Calculated properties

| Compound | Symmetry | measured | Method | Theoretical band-gap energy [eV] |
|---|---|---|---|---|
| orthorhombic Hf2BN | Cmcm | - | DFT (r2SCAN) | 0.00 |
| trigonal LaZnAl3As4O | P3m1 | - | DFT (PBEsol) | 1.01 |
| P2O | Cmce | - | hybrid DFT (HSE06) | 0.00 |
| trigonal Cu5Sc3Se7 | P3 | - | hybrid DFT (HSE06) | 1.49 |
| tetragonal gold monosulfide | I4_1/a | - | hybrid DFT (HSE06) | 0.89 |
| lambda-tantala | - | Ta2O5 (phase not stated): band gap = 4.0 eV (approximate) | r²SCANh | 3.55 |
| MgZnO2 | P-6m2 | MgZnO2 (alloy, P63mc): band gap = 4.5 eV (film) | hybrid DFT (HSE06) | 2.99 |
| CdZn2TeIBr3 | Imm2 | - | hybrid DFT (HSE06) | 2.52 |
| β-cadmium diphosphide | - | band gap = 2.02 eV (single crystal, 293 K) | DFT (r2SCAN) | 1.66 |
| monoclinic YSiHBrF3 | P2/m | - | hybrid DFT (HSE06) | 3.28 |
| monoclinic arsenic(III) sulfide | C2 | As2S3 (amorphous): optical gap = 2.4 eV (298 K, Tauc gap, approximate, optical absorption) | hybrid DFT (HSE06) | 2.01 |
| cubic LiGeB3 | Pa-3 | - | DD-r²SCANH with spin-orbit coupling | 2.64 |
| monoclinic ZnInSbTe | Cc | - | G0W0 with spin-orbit coupling | 0.94 |
| cubic PtAlSi | F-43m | - | DFT (r2SCAN) | 0.00 |
| hexagonal InTa2AsSe2 | P-6m2 | - | r²SCAN+rVV10 | 0.00 |
| monoclinic NaCaLa2Rh4O12 | Pm | - | DFT (r2SCAN) | 0.00 |
| ZnBeTe2 | P-4m2 | - | hybrid DFT (HSE06) | 2.56 |
| tetragonal K4PbGe3 | P-4b2 | - | hybrid DFT (HSE06) | 1.22 |
| hexagonal YNb3O6 | P6_322 | - | hybrid DFT (HSE06) | 2.28 |
| AgCuIn2S4 | I-4 | - | r²SCANh | 1.15 |
| triclinic LiAgTe6 | P1 | - | hybrid DFT (HSE06) | 0.33 |
| monoclinic LiSc2O3 | C2/m | - | DFT (r2SCAN) | 0.00 |
| orthorhombic La5Bi3O8Se4 | Amm2 | - | hybrid DFT (HSE06) | 2.89 |
| tetragonal LiZnPSe4 | I-4 | - | r²SCAN+rVV10 | 1.96 |